First-principles data

Compound, Symmetry, System, measured, Method, Result
LaBi2O4Br, P4/mmm, -0.8% uniaxial strain along [100], -, HSE06, calculated minimum vertical band gap 2.892 eV
wurtzite aluminum antimonide, -, -, AlSb (F-43m): volume 28.86 Å³/atom (diffraction), r²SCAN, mean atomic volume 29.5 A^3/atom
ordered Ga0.4Al0.6As0.6Sb0.4, "Imm2, No. 44", (001) in-plane biaxial strain of -1.5%, -, MACE-MPA-0+D3(BJ) (machine-learned potential), energy difference ΔE with respect to the unstrained lattice 2.539 meV atom⁻¹; half-trace of the in-plane stress tensor (compression negative) -1.113 GPa
V3TiO6, "R3, No. 146", -, -, r2SCAN+rVV10, highest spin magnetic moment among all atomic sites 1.871 μ_B; mixing energy relative to V2O3 and Ti2O3 in the R-3c structure -33.45 meV atom⁻¹
Cu2LiSbS4, "I-42m, No. 121", -, -, r2SCAN+D4, hole eff. mass (directional harmonic avg.) 0.359 m0; mixing energy relative to Cu3SbS4 and Li3SbS4 in the I-42m structure 5.345 meV atom⁻¹
La3Rh2In3, P-62m, -, -, HSE06, calculated band gap 0.00 eV
Cs3PS4, I-43m, -, -, TASK, average electron effective mass 1.12 m0
PdLa2Si3, "Pmm2, No. 25", -, -, r2SCAN+SOC, "near-Fermi-level density of states (DOS, window half-width ≈ 0.2 eV) 0.375 states/eV per atom"